## FeGa₂Si [P6₃/mmc], -3.6% (0001) biaxial strain
HISS results
remark: without LO-TO splitting
highest-frequency Γ mode without LO–TO splitting: 479 1/cm

## Zn₄HgTe₅ [R3m], fixed Cd₄HgTe₅ cell
PBEsol results
remark: without LO-TO splitting
highest-frequency Γ mode without LO–TO splitting: 158 1/cm

## InGaS₃ [Cmc2₁], under biaxial strain of +1.5% in the (010) plane, other dimensions fixed
r2SCAN+D3(BJ) results
remark: without LO-TO splitting
highest-frequency Γ mode without LO–TO splitting: 381 1/cm

## B₅PAs₃Sb [R3m]
PBEsol results
remark: without LO-TO splitting
highest-frequency Γ mode without LO–TO splitting: 761 1/cm

## HfNi3 [Pm-3m]
r²SCAN results
remark: without LO-TO splitting
highest-frequency Γ mode without LO–TO splitting: 243 1/cm

## TaNb3V4Al4 [Pmm2], -0.5% biaxial strain in the (001) plane
r²SCAN results
remark: without LO-TO splitting
highest-frequency Γ mode without LO–TO splitting: 525 1/cm

## CuTlO₂ [R3̄m]
LDA results
remark: without LO-TO splitting
highest-frequency Γ mode without LO–TO splitting: 648 1/cm

## Hg₃Zn₃Se₄Te₂ [Cm]
r²SCAN results
remark: without LO-TO splitting
highest-frequency Γ mode without LO–TO splitting: 205 1/cm

## K₂H₆GeO₆ [R3̄]
r²SCAN results
remark: without LO-TO splitting
highest-frequency Γ mode without LO–TO splitting: 3600 1/cm

## AlYO₃ [P2₁/m]
B3LYP results
remark: without LO-TO splitting
highest-frequency Γ mode without LO–TO splitting: 818 1/cm

## TlSbF₄ [C2], -1% (001) biaxial strain
r²SCAN results
remark: without LO-TO splitting
highest-frequency Γ mode without LO–TO splitting: 511 1/cm

## MgHf₂Pd₃ [P4/mmm]
PBEsol results
remark: without LO-TO splitting
highest-frequency Γ mode without LO–TO splitting: 265 1/cm

## MgLaNi₂P₂ [P3̄m1], -1% (112̄0) biaxial strain
HSE06 results
remark: without LO-TO splitting
highest-frequency Γ mode without LO–TO splitting: 335 1/cm

## ZrSnPtS6 [P3m1], +2.25% shear strain between [11-20] and [1-100]
r2SCAN+D3(BJ) results
remark: without LO-TO splitting
highest-frequency Γ mode without LO–TO splitting: 368 1/cm

## KAgCaSeS [P1̄]
r²SCAN results
remark: without LO-TO splitting
highest-frequency Γ mode without LO–TO splitting: 340 1/cm

## HfZrZnIn [I4/mmm], pressurized to 15 GPa
r²SCAN results
remark: without LO-TO splitting
highest-frequency Γ mode without LO–TO splitting: 242 1/cm

## SiS₂ [P3₂21], pressurized to 3 GPa
PET-OMAD-S (machine-learned potential) results
remark: without LO-TO splitting
highest-frequency Γ mode without LO–TO splitting: 554 1/cm
lab value: SiS2 (bulk chain structure of edge-sharing tetrahedra, Ibam) at ambient pressure: highest zone-centre phonon 630 cm⁻¹ (Raman)

## La₄N₂S₃ [C2/c], -3% [010] uniaxial strain
PBEsol results
remark: without LO-TO splitting
highest-frequency Γ mode without LO–TO splitting: 539 1/cm

## Mg₄Zn₄S₇Se [P3m1]
PET-OMat-S (machine-learned potential) results
remark: without LO-TO splitting
highest-frequency Γ mode without LO–TO splitting: 391 1/cm

## RhPt5 [Cmmm], +3% biaxial strain in the (010) plane, other dimensions held
HSE06 results
remark: without LO-TO splitting
highest-frequency Γ mode without LO–TO splitting: 169 1/cm

## Sc₂ZrN₃ [Immm], -1% [010] uniaxial strain
HSE12s results
remark: without LO-TO splitting
highest-frequency Γ mode without LO–TO splitting: 570 1/cm

## Ta₃NbCr₂ [P4/mmm], fixed Ta₃NbMo₂ cell
HSE06 results
remark: without LO-TO splitting
highest-frequency Γ mode without LO–TO splitting: 282 1/cm

## r-BN
r2SCAN+rVV10 results
remark: without LO-TO splitting
highest-frequency Γ mode without LO–TO splitting: 1364 1/cm
lab value: highest zone-centre phonon 1366 cm⁻¹ (rhombohedral, ABC stacking, powder, Raman spectroscopy)

## RbLiO6 [C2/m]
PBEsol results
remark: without LO-TO splitting
highest-frequency Γ mode without LO–TO splitting: 1326 1/cm